With PBEsol, we obtain for Ni3Mn3SbP2 (P-6) (remark: doubtful: it includes the strain energy of another functional's geometry) an enthalpy of formation of -0.4 eV atom⁻¹.
With PBE, we obtain for MgMnO2 (R3m) an enthalpy of formation of -1.9 eV atom⁻¹.
Calculations on ordered PbS0.5Se0.5 (P4/mmm) with LDA yield an enthalpy of formation of -0.6 eV atom⁻¹.
Calculations on Cr3MoO12 (P4) with PBE yield an enthalpy of formation of -1.6 eV atom⁻¹.
With MACE-MPA-0+D3(BJ) (machine-learned potential), we obtain for CaAgPO4 (Cmcm) an enthalpy of formation of -2.4 eV atom⁻¹.
Calculations on SnCaH4 (P-6m2) with LDA yield an enthalpy of formation of -0.2 eV atom⁻¹.
Calculations on SnZnCdO4 (Imma) with MACE-MPA-0 (machine-learned potential) yield an enthalpy of formation of -1.4 eV atom⁻¹.
Calculations on Ni3Zn3Ge2 (Pm) with PBE (remark: doubtful: it includes the strain energy of another functional's geometry) yield an enthalpy of formation of -0.1 eV atom⁻¹.
Calculations on Li7Mn4IrO12 (C2) with LDA (remark: doubtful: it includes the strain energy of another functional's geometry) yield an enthalpy of formation of -2.0 eV atom⁻¹.
With SevenNet-l3i5 (machine-learned potential), we obtain for ordered Hf0.5Ti0.5O2 (I-4m2) an enthalpy of formation of -3.3 eV atom⁻¹. Experimentally, HfTiO4 (orthorhombic alpha-PbO2 type, disordered, Pbcn) has a formation enthalpy of -2034 kJ/mol (powder, 298 K, oxide-melt solution calorimetry with tabulated oxide enthalpies).
With LDA, we obtain for Ge2Au2Te5 (P-3m1) (remark: doubtful: it includes the strain energy of another functional's geometry) an enthalpy of formation of -0.1 eV atom⁻¹.
With rVV10, we obtain for ScBN2 (P-6m2) an enthalpy of formation of 0.2 eV atom⁻¹.
With r2SCAN, we obtain for cadmium selenide (P3_221) an enthalpy of formation of -0.7 eV atom⁻¹. When CdSe (α, P63mc) is measured, the formation enthalpy is -141.9 kJ/mol (298.15 K, from vapour pressure at 813-1013 K, Knudsen effusion).
With PBEsol, we obtain for SiC (P-6m2) an enthalpy of formation of 1.0 eV atom⁻¹. Experiment gives SiC (phase not stated) a formation enthalpy of -65.3 kJ/mol (298 K, marked uncertain).
Calculations on HfSiGe2 (P-4m2) with PET-OMAD-S (machine-learned potential) yield an enthalpy of formation of 0.3 eV atom⁻¹.
With rSCAN, we obtain for B2 RuTi (Pm-3m) an enthalpy of formation of -0.8 eV atom⁻¹. In the lab, RuTi (Pm-3m) shows a formation enthalpy of -0.798 eV per atom (by calorimetry).